DFT results

As4 Cr1 Fe2 Mo1 (No. 6) / r2SCAN / volume 15.5 Å³ per atom
ZrO2 (P42/nmc) / vdW-DF / volume 12.0 Å³ per atom; vs experiment: volume 11.13 Å³/atom (diffraction)
delafossite copper indium oxide (No. 166), under uniaxial strain of -1% in the [1-100] direction / PBEsol / volume 13.6 Å³ per atom; vs experiment: unstrained CuInO2 (R-3m): volume 13.60 Å³/atom (diffraction)
Hf4 S9 Se1 Sn1 (No. 156), under 4 GPa / rev-vdW-DF2 / volume 20.6 Å³ per atom
C2H7ClN4O5 (No. 14), under 4 GPa / r²SCAN+D3(BJ) / volume 8.1 Å³ per atom
Ga1 O4 Sc1 Zn1 (No. 160), +1.2% isotropic strain within the (0001) plane / PBEsol / volume 11.4 Å³ per atom
Ba2 Hf1 O6 Ta1 (No. 123), +1% isotropic strain within the (110) plane / PBEsol / volume 14.1 Å³ per atom
Cr1 F6 Ti1 (No. 148) / PET-OMat-S (machine-learned potential) (remark: doubtful: it relaxed to a cell whose proportions differ from the given one's by over 8%) / volume 15.8 Å³ per atom
Cd1 Mg2 O7 Zn4 (No. 160), under uniaxial strain of -3% in the [0001] direction / r2SCAN / volume 12.3 Å³ per atom
P6 Sr1 (No. 70), under 4 GPa / PBEsol / volume 18.3 Å³ per atom
Li2ZnSiS4 (I-4) / PET-MAD-S 1.6 (machine-learned potential) / volume 19.3 Å³ per atom
N1 Si3 (No. 65), under 4.5 GPa / vdW-DF2 / volume 23.7 Å³ per atom